According to DFT-LDA, trigonal As1 Ga2 P1 (P3m1, #156) has a density of 4.894 g/cm^3, a mean nearest-neighbor separation of 2.363 angstrom, an a-axis lattice constant of 3.876 angstrom, a cell parameter along the c axis of 6.397 angstrom and a Ga-site bond length averaged over the 4 nearest neighbours of 2.383 angstrom. According to r2SCAN meta-GGA, tetragonal Nb2 Ru9 Ta1 (P4/mmm, #123) (-2.4% [110] uniaxial strain) has a calculated E_gap of 0.00 eV. Experimentally, Co (Fm-3m) has a volume of 11.17 Å³/atom (diffraction). According to PET-OMat-S (machine-learned potential), fcc cobalt has a volume per atom of 10.9 Å3/atom. According to MACE-MPA-0 (machine-learned potential), cubic Ag2 Al1 Co1 (Fm-3m, #225) has an elastic stiffness c11 of 117.5 GPa, an elastic stiffness c12 of 124.4 GPa and an elastic stiffness c44 of 85.23 GPa. At the r2SCAN meta-GGA level, ReO3-type tungsten(VI) oxide shows a Hill shear modulus of 136.1 GPa, a VRH Young's modulus of 346.6 GPa, a polycrystalline Poisson's ratio ν (Hill average) of 0.274, a polycrystalline P-wave velocity of 7.913 km s⁻¹ and a v_t (polycrystal) of 4.417 km s⁻¹. At the DFT-LDA level, tetragonal Cl1 Cs1 I1 Rb1 (P4mm, #99) (-3.6% equibiaxial strain in (001)) (remark: doubtful) shows a hole effective mass (harmonic mean over directions) of 1.109 m_0. At the DFT (PBEsol) level, HfTaTi2O8 (Pmmm) (+1% biaxial strain in the (001) plane, other dimensions held) shows an electronic density of states near the Fermi level (within about 0.4 eV) of 0.447 states/eV per atom, a spin polarization near E_F of 29.46 %, a maximum local spin moment of 0.387 μ_B, a strain-induced change in total energy of 3.919 meV per atom and an avg. in-plane stress (+ = tension) of 5.883 GPa. According to r2SCAN meta-GGA, monoclinic In2 Ni3 Sn2 (C2/m, #12) has an electronic density of states near the Fermi level (within about 0.2 eV) of 0.428 states/eV per atom.